Computed values

formula & symmetry & system & functional & remark & result & observed \\
\hline
GeW & Pmma, orthorhombic & - & PBEsol & doubtful & average Fermi velocity 4.034 10⁵ m/s & - \\
TiTaO4 & Cmmm & - & MS2 & - & total magnetic moment per atom 0.12 μ_B/atom & - \\
zinc-blende CHf & - & -1.2% uniaxial strain parallel to [111] & rev-vdW-DF2 & without LO-TO splitting & maximum zone-center phonon frequency (no LO-TO splitting) 561 cm-1 & - \\
MoNbS$_2$Se$_2$ & - & 2D sheet & PBEsol & - & vacuum work function 5.75 eV & - \\
B$_3$N$_4$Sc & Imm2, orthorhombic & - & PBE+D3(BJ) & - & V/N 10.4 Å^3/atom & - \\
LuVS4 & I41/amd & -2% uniaxial strain along [110] & r2SCAN & - & average lateral strain 0.810 % & - \\
C$_2$LiNa & Imm2, orthorhombic & (010) biaxial strain, ε$_∥$ = +3%, ε$_⊥$ = 0 & PBE+D4 & - & electron effective mass m* 1.14 mₑ & - \\
Ti4CN & I-4m2 & +1% uniaxial strain along [100] & PBE & - & N(E) within ~0.2 eV of E$_F$ 0.536 states/eV per atom & - \\
P$_2$Se$_3$ & - & 2D sheet & PBEsol & - & cell length a 4.241 angstrom; length of lattice vector b 11.43 angstrom; mean NN distance 2.287 angstrom; thickness between the outermost atoms 2.773 angstrom; distance from phosphorus to the closest atom in its first coordination shell 2.279 angstrom; d$_{max}$ from P to its first coordination shell 2.318 angstrom & - \\
Fe2SeTe & P-3m1 & - & PBEsol & - & total magnetic moment per atom 1.14 μ_B/atom & - \\
C$_2$GePb & P$\bar{4}$m2, tetragonal & at the lattice parameters of PbSiC$_2$ & LDA & - & calculated E$_g$ (direct) 1.323 eV & - \\
CaP$_2$Zn$_2$ & P$\bar{3}$m1, trigonal & -1% uniaxial strain parallel to [0001] & PBEsol & - & cell length a 3.994 angstrom; unit-cell edge length c 6.666 angstrom; mass density 4.198 g/cm³; mean NN distance 2.506 angstrom; distance from zinc to the closest atom in its first coordination shell 2.410 angstrom; d$_{max}$ from Zn to its first coordination shell 2.490 angstrom & unstrained CaP2Zn2 (trigonal P-3m1 Zintl phase): a = 4.038, c = 6.836 Å (powder X-ray diffraction refinement) \\